[vdW-DF-C09] MnTiO4 in I-4m2, no. 119: net magnetization = 0.50 Bohr magnetons per atom
[DFT-r2SCAN] Fe4Rh5Zn in P4/mmm: net magnetization = 1.81 Bohr magnetons per atom
[DFT-PBEsol] neptunium tribromide (NpBr3) in P6_3/m, no. 176, (0001) slab, 8.7 Å film: net magnetization = 1.00 Bohr magnetons per atom
[MS-PBEl] VMn2Co in Fm-3m (remark: doubtful): net magnetization = 1.09 Bohr magnetons per atom
[DFT-HSE06] La2Pt3MnSi4 in P-4m2: net magnetization = 0.41 Bohr magnetons per atom
[r2SCAN+rVV10] Ni3Mn in P6_3/mmc, no. 194, (0001) slab, 8.1 Å film: net magnetization = 1.50 Bohr magnetons per atom
[DFT-PBEsol] BiRuPb2O6 in P2_1/c, no. 14, (001) slab, 12.5 Å film (remark: not the ground state): net magnetization = 0.27 Bohr magnetons per atom
[DFT-HSE06] Fe3W2Si in P6_3/mmc, no. 194: net magnetization = 1.34 Bohr magnetons per atom
[DFT (LDA)] CuNi3 in P4/mmm, no. 123, (110) slab, 8.7 Å film: net magnetization = 0.42 Bohr magnetons per atom
[LDA (VWN)] MnAu3 in P63/mmc, (0001) surface, 11.7 Å film (remark: not the ground state): net magnetization = 1.12 Bohr magnetons per atom
[DFT-PBEsol] CoRh3Ru3 in R3m, no. 160, (11-20) slab, 6.6 Å film: net magnetization = 0.37 Bohr magnetons per atom
[DFT-HSE06] Fe2SrO6 in P-31m, no. 162: net magnetization = 0.67 Bohr magnetons per atom
[DFT-PBEsol] YCo2P2 in P4/nmm, (100) surface, 7.7 Å film: net magnetization = 0.00 Bohr magnetons per atom
[WC] RuPu in Pm-3m, no. 221, (110) slab, 7.0 Å film (remark: doubtful): net magnetization = 2.17 Bohr magnetons per atom
[DFT-HSE06] FeMgF4 in C2/c, no. 15: net magnetization = 0.67 Bohr magnetons per atom
[DFT-HSE06] FeRuZrSc in F-43m, no. 216, (110) slab, 11.1 Å film: net magnetization = 0.44 Bohr magnetons per atom
[DFT-r2SCAN] FeNiTi2O6 in R3: net magnetization = 0.60 Bohr magnetons per atom
[HSE03] FeCuCa2O3Se in P4/nmm, no. 129, (100) slab, 5.7 Å film: net magnetization = 0.62 Bohr magnetons per atom
[DFT-PBEsol] FeTaGe in P-62m, no. 189, (10-10) slab, 5.4 Å film: net magnetization = 0.38 Bohr magnetons per atom
[BEEF-vdW] rock-salt thulium arsenide in Fm-3m, no. 225: net magnetization = 0.79 Bohr magnetons per atom
[vdW-DF-C09] Fe2Ir5Ni2, (001) film, about 11 Å thick (on the ordered crystal's own axes), with Mn for the outermost Fe: net magnetization = 0.64 Bohr magnetons per atom
[DFT-HSE06] Ti2Eu2O5 in P4/mmm, no. 123: net magnetization = 1.57 Bohr magnetons per atom
[DFT (LDA)] ZrMnS3 in P2_1/m, no. 11, (100) slab, 13.9 Å film: net magnetization = 0.89 Bohr magnetons per atom
[DFT-r2SCAN] GaNiFeMn in F-43m, no. 216: net magnetization = 1.03 Bohr magnetons per atom [experiment: saturation moment per atom 0.8625 μB (5 K, SQUID magnetometry)]
[DFT-PBEsol] monoclinic TbHO2, (010) slab, 7.3 Å film: net magnetization = 1.50 Bohr magnetons per atom
[PBEsol+U] InMnVF6 in P312: net magnetization = 0.78 Bohr magnetons per atom
[DFT-PBEsol] AlCrTi4C2 in P-6m2, no. 187: net magnetization = 0.26 Bohr magnetons per atom
[DFT-r2SCAN] CsCl-type NpAs in Pm-3m: net magnetization = 1.99 Bohr magnetons per atom
[DFT-PBEsol] holmium nickel borocarbide (HoNi2B2C) in I4/mmm, no. 139, (100) slab, 5.2 Å film: net magnetization = 0.60 Bohr magnetons per atom
[DFT-PBEsol] ZrMnSrN3, (110) surface slab, about 9 Å thick (on the ordered crystal's own axes), with Pb for the outermost Sr (remark: doubtful): net magnetization = 0.17 Bohr magnetons per atom
[DFT-PBEsol] CoPd in P-3m1, (10-10) surface, 9.1 Å film: net magnetization = 1.05 Bohr magnetons per atom
[DFT (LDA)] Cu4PtCo in P-3m1, no. 164, (10-10) slab, 6.7 Å film: net magnetization = 0.28 Bohr magnetons per atom